{"compound": "cubic BeCoFeSi", "space_group": "F-43m, cubic", "method": "PBEsol", "stiffness matrix element C44 [GPa]": 172.0, "Poisson's ratio (Hill)": 0.248, "vL (polycrystal) [km s⁻¹]": 8.201, "vt (polycrystal) [km s⁻¹]": 4.746, "Debye temperature ΘD from the average sound velocity [K]": 743.7}
{"compound": "hexagonal CuNi", "space_group": "P-6m2, hexagonal", "system": "(11-20) face, thickness t = 7.4 Å", "method": "LDA", "calculated band gap [eV]": 0.00}
{"compound": "orthorhombic AlCuNiRh", "space_group": "Pmm2, orthorhombic", "method": "PBEsol", "incompressibility [GPa]": 195}
{"compound": "orthorhombic Na2S", "space_group": "Pnma, orthorhombic", "system": "(001) face, thickness t = 12.5 Å", "method": "PBEsol", "surface energy σ [J/m2]": 0.41}
{"compound": "InAl3C3", "space_group": "P-6m2", "system": "Tl substituting for In, 1 in 4", "method": "LDA", "substitution energy [eV]": 0.43}
{"compound": "rhombohedral Sb2SnTe4", "space_group": "R-3m, rhombohedral", "method": "r2SCAN+rVV10", "lattice constant a [Å]": 4.341, "c [Å]": 42.07, "density [g/cm3]": 6.333, "⟨dNN⟩ [Å]": 3.063, "mean interlayer distance [Å]": 14.02, "experimental value": "a = 4.31, c = 41.7 Å (diffraction), density 6.493 g/cm³ (trigonal, calculated from lattice parameters)"}
{"compound": "hexagonal C2NbV", "space_group": "P-6m2, hexagonal", "system": "neutral missing vanadium atom, cell size N_atoms = 36", "method": "PBEsol", "avg. 1NN radial relaxation around the defect (+ outward, − inward) [Å]": 0.207, "maximum atomic displacement in the host lattice [Å]": 0.234}
{"compound": "AuBr", "space_group": "P42/ncm", "method": "PBE0@PBE", "calculated lowest direct bandgap [eV]": 3.196}